Simulation summary

| formula | symmetry | case | functional | remark | result | experimental value |
|---|---|---|---|---|---|---|
| TaNb₂C₃ | R32, #155 | uniaxial strain ε = +3% along [0001] | revPBE | - | atomic volume 12 Å^3/atom | - |
| AlB₃P₄ | P4̄3m, #215 | uniaxial strain ε = +0.5% along [111] | PET-MAD-S 1.6 (machine-learned potential) | - | atomic volume 14 Å^3/atom | - |
| GeCSi6 | Cm | - | r2SCAN meta-GGA | - | shortest Si nearest-neighbour distance 1.928 Å; distance from Si to its farthest first-shell neighbor 2.454 Å | - |
| Au₃Ag₃Sn₂ | Pm, #6 | - | PET-OMat-S (machine-learned potential) | - | formation energy per atom 0.0 eV/atom | - |
| α-trilithium hexahydroaluminate | - | +3% [0001] uniaxial strain, lateral dimensions fixed | PBE+D3(BJ) | - | computed smallest direct gap 3.866 eV | - |
| SiGe | P-3m1 | - | PET-MAD-S 1.6 (machine-learned potential) | without LO-TO splitting | maximum zone-center phonon frequency (no LO-TO splitting) 484 cm^-1 | Si0.5Ge0.5 (diamond-type random alloy, Fd-3m): highest zone-centre phonon 490 cm⁻¹ (film, 300 K, Raman scattering) |
| Sc2GaAlO6 | Cm | -0.5% uniaxial strain along [100] | DFT (PBEsol) | - | cell length a 11.64 Å; cell length b 3.115 Å; cell length c 5.828 Å; ρ 4.458 g cm⁻³; average nearest-neighbour interatomic distance 1.908 Å; shortest O nearest-neighbour distance 1.785 Å | - |
| SrEuMg4Sb4 | P2/m | - | PET-OMat-S (machine-learned potential) | - | minimum optical phonon frequency ω_min at the Γ point (imaginary modes negative) 62.78 cm^-1 | - |
| HfTi₅N₆ | P2/m, #10 | under biaxial strain of -2.4% in the (001) plane | DFT (PBEsol) | - | D(E) averaged from about 0.4 eV below to about 0.4 eV above E_F 0.376 states/eV per atom; strain energy 20.04 meV per atom; mean biaxial stress (tension positive) -14.04 GPa | - |
| AuSn₂Bi₂ | C222, #21 | in the AuSn₂Sb₂ lattice | r2SCAN+D3(BJ) | - | D(E) averaged from about 0.2 eV below to about 0.2 eV above E_F 0.451 states/eV per atom | - |
| YBi₂O₄Cl | P4/mmm, #123 | - | DFT (PBE) | - | computed band gap 1.4 eV | band gap 2.5 eV (powder, diffuse reflectance) |
| Ga₄Se₃S | P6̄m2, #187 | - | PET-MAD-S 1.6+D3(BJ) (machine-learned potential) | - | atomic volume 24 Å^3/atom | - |